formula  space group  system  theory  remark  result  lab value
monoclinic Na₂Hf₂O₅  C2/m  +1.5% uniaxial strain along [100]  DFT-PBEsol  -  static εr 8.3  -
Mg3ZnS4  I-42m  -  PET-MAD-S 1.6+D3(BJ) (machine-learned potential)  -  enthalpy of formation -1.55 eV per atom  -
cubic HfRhPdSn  F4̄3m  -  r2SCAN-L  -  DOS within ~0.2 eV of EF 0.578 states/eV per atom; avg. Fermi velocity vF 4.003 10⁵ m/s  -
orthorhombic Sc₂InAlN₄  Cmmm  -  DFT-PBEsol  -  compression modulus 209 GPa  -
monoclinic MgYCuAsP  Cm  -  DFT-PBEsol  -  enthalpy of formation -0.88 eV per atom  -
CdHgZn3Se5  Imm2  -  PET-OMAD-S (machine-learned potential)  -  lowest zone-centre optic mode frequency (negative when imaginary) 26.29 cm-1; isotropic average of the lattice thermal conductivity tensor at 300 K 2.201 W/m-K; κl,avg (300 K, no isotope scattering) 2.233 W/m-K  -
Al4PNSb2  P-4m2  -  DFT-PBEsol  without LO-TO splitting  highest-frequency Γ mode without LO–TO splitting 427 cm-1  -
tetragonal MgAg₂SiS₄  P4̄2m  -  DFT-PBEsol  doubtful  c-axis phonon thermal conductivity κph at T = 300 K 0.985 W/m-K  -
tetragonal tungstia  P4/ncc  -  DFT-HSE06  -  calculated band gap Eg 2.03 eV  WO3 (P21/c): band gap 2.6 eV
monoclinic HfTiTe₄  P2/m  at 4.5 GPa  r2SCAN+D3(BJ)  -  lowest zone-centre optic mode frequency (negative when imaginary) 84.33 cm-1  -
hexagonal CsPbCO₃F  P6̄m2  +1.5% biaxial strain in the (0001) plane  DFT-PBEsol  -  mean atomic volume 18.1 A^3/atom  unstrained CsPbCO3F (P-6m2): volume 18.35 Å³/atom (293 K, diffraction)
monoclinic Cd₂GaAl  C2/m  -  DFT-PBEsol  -  mean atomic volume 19.3 A^3/atom  -
tetragonal LuZnSn₂  P4/nmm  -  DFT-PBEsol  -  lowest zone-centre optic mode frequency (negative when imaginary) 47.82 cm-1  -
tetragonal Sc₄Zr₂Al₂ON  I4/mmm  -  DFT-HSE06  -  DOS within ~0.2 eV of EF 0.540 states/eV per atom  -
CaZn2O3  Immm  -  DFT (LDA)  -  enthalpy of formation -2.18 eV per atom  -
Hf2MoN  Immm  -  r2SCAN+SOC  -  enthalpy of formation -0.69 eV per atom  -